orthorhombic OsAlSr2O6 in Cmmm | DFT (r2SCAN) | largest local moment: 1.09 μ_B | spontaneous magnetization: 0.00 T | E(lowest non-FM order) − E(FM): -343 meV per magnetic atom
cubic Pd2KRbF6 in Fm-3m | DFT (r2SCAN) | largest local moment: 1.21 μ_B | spontaneous magnetization: 0.00 T | E(lowest non-FM order) − E(FM): -380 meV per magnetic atom
monoclinic FeLi2O3 in Cc | r2SCAN+U | largest local moment: 3.34 μ_B | spontaneous magnetization: 0.00 T | E(lowest non-FM order) − E(FM): -14 meV per magnetic atom
orthorhombic SnEu2CaS4 in Cmmm | DFT (r2SCAN) | largest local moment: 6.79 μ_B | spontaneous magnetization: 0.00 T | E(lowest non-FM order) − E(FM): 0.0 meV per magnetic atom
orthorhombic Ru2CoCaSi2 in Cmmm | DFT (r2SCAN) | largest local moment: 0.98 μ_B | spontaneous magnetization: 0.00 T | abs(P(E_F)): 0.0 % | E(lowest non-FM order) − E(FM): -8 meV per magnetic atom
tetragonal SnFeSr4O8 in P4/mmm | DFT (r2SCAN) (remark: the magnetic order is undecided) | largest local moment: 3.12 μ_B | spontaneous magnetization: 0.23 T | abs(P(E_F)): 29 % | E(lowest non-FM order) − E(FM): 0.0 meV per magnetic atom
Co3InPbSn in P6/mmm | DFT (r2SCAN) | largest local moment: 1.30 μ_B | spontaneous magnetization: 0.00 T | abs(P(E_F)): 0.0 % | E(lowest non-FM order) − E(FM): -40 meV per magnetic atom
cubic GaHfRh2 in Fm-3m | DFT (r2SCAN) | largest local moment: 0.19 μ_B | spontaneous magnetization: 0.08 T | abs(P(E_F)): 19 % | E(lowest non-FM order) − E(FM): 2.6 meV per magnetic atom
tetragonal Fe2EuP2 in I4/mmm | DFT (PBE) | largest local moment: 6.66 μ_B | spontaneous magnetization: 1.03 T | abs(P(E_F)): 36 % | E(lowest non-FM order) − E(FM): 10 meV per magnetic atom [observed: saturation moment per atom = 1.34 μB (ThCr2Si2-type, powder, 2 K, magnetization vs field)]
Mn3O5 in C2/c | r2SCAN+U | largest local moment: 3.34 μ_B | spontaneous magnetization: 1.57 T | abs(P(E_F)): 100 % | E(lowest non-FM order) − E(FM): 10.3 meV per magnetic atom
Mn4FeIr in Amm2 | DFT (r2SCAN) (remark: the magnetic order is undecided) | largest local moment: 3.72 μ_B | spontaneous magnetization: 0.24 T | abs(P(E_F)): 56 % | E(lowest non-FM order) − E(FM): -219 meV per magnetic atom
orthorhombic Ga8Pt3U3 in Imm2 | DFT (r2SCAN) | largest local moment: 2.57 μ_B | spontaneous magnetization: 0.00 T | abs(P(E_F)): 0.0 % | E(lowest non-FM order) − E(FM): -56 meV per magnetic atom
cubic CrSrO3 in Pm-3m | r2SCAN+U | largest local moment: 1.62 μ_B | spontaneous magnetization: 0.00 T | E(lowest non-FM order) − E(FM): -83.3 meV per magnetic atom [observed: CrSrO3 (tetragonal perovskite, P4/mmm): ordered moment = 0.8 μB (for Cr, minority tetragonal phase)]
CoTeO3 in Pnma | r2SCAN+U+rVV10 | largest local moment: 2.61 μ_B | spontaneous magnetization: 0.00 T | E(lowest non-FM order) − E(FM): -13 meV per magnetic atom
tetragonal FeMgLiF6 in P-42_1m | r2SCAN+U | largest local moment: 4.03 μ_B | spontaneous magnetization: 0.00 T | E(lowest non-FM order) − E(FM): -58 meV per magnetic atom
trigonal VO2 in P-31m | DFT (r2SCAN) | largest local moment: 1.03 μ_B | spontaneous magnetization: 0.41 T | abs(P(E_F)): 100 % | E(lowest non-FM order) − E(FM): 61 meV per magnetic atom